CaPd3B (space group P4mm); r2SCAN+SOC; density of states N(E) averaged over approximately EF ± 0.2 eV 0.341 states/eV per atom
Ca2MgSe3 (space group #164); GW (G₀W₀@LDA); computed smallest direct gap 3.742 eV
K2NaOBr (space group #123); GAM (remark: doubtful); hole effective mass mh* harmonically averaged over directions 1.433 m_e
CdZn3Se3Te (space group #160); HISS; elastic stiffness constant C13 35.43 GPa; elastic stiffness constant C33 105.0 GPa; elastic stiffness constant C44 22.30 GPa; Poisson's ratio (Voigt–Reuss–Hill average) 0.311; longitudinal wave speed cL in a polycrystal 4.140 km s⁻¹; transverse acoustic velocity vT in polycrystalline form 2.169 km s⁻¹
MgIr3 (space group #44); mBEEF; density of states N(E) averaged over approximately EF ± 0.4 eV 0.504 states/eV per atom
Th2NAsO (space group #156), under biaxial strain of +0.5% in the (0001) plane; DFT-PBEsol; average volume per atom 19.5 Å^3/atom
rutile hafnium(IV) oxide (space group #136); DFT-r2SCAN; max. Γ phonon freq. (computed cell) 801.1 1/cm
Ti4CN2 (space group #119); DFT-PBEsol; average volume per atom 10.8 Å^3/atom
SrSiSn3 (space group #42); PET-OMAD-S (machine-learned potential); ΔHf -0.21 eV per atom
Zr4AgCu (space group #123); EAM (force field) (remark: doubtful: it relaxed to a cell whose proportions differ from the given one's by over 8%); elastic stiffness constant C44 65.27 GPa; Poisson's ratio (Voigt–Reuss–Hill average) 0.361; longitudinal wave speed cL in a polycrystal 4.515 km s⁻¹; transverse acoustic velocity vT in polycrystalline form 2.103 km s⁻¹; elastic-constant Debye temperature TD 260.1 K
Na3AuO (space group #221); DFT-r2SCAN; ΔHf -0.95 eV per atom
barium molybdate(VI) (space group #63); PET-OMat-S (machine-learned potential); average volume per atom 20.0 Å^3/atom; vs measured: BaMoO4 (I41/a): volume 16.67 Å³/atom (298 K, diffraction)
YPt3P (space group #99), under biaxial strain of -3% in the (001) plane; MS-PBEl; average volume per atom 16.5 Å^3/atom
potassium cyanide (space group #62); r2SCAN+D4; static dielectric constant ε0 2.7; vs measured: KCN (Fm-3m): static permittivity 6.15 (298 K, at 2 MHz)
BaCaAsBr (space group R-3m), on the lattice of BaCaSbBr; DSH; computed band gap 3.07 eV
HfZrSe3Te (space group #156), uniaxially strained by -2.25% along [1-100]; HSE06+D3(BJ); density of states N(E) averaged over approximately EF ± 0.2 eV 0.131 states/eV per atom; strain energy per atom 4.341 meV atom⁻¹; uniaxial stress (+ tensile, − compressive) -2.503 GPa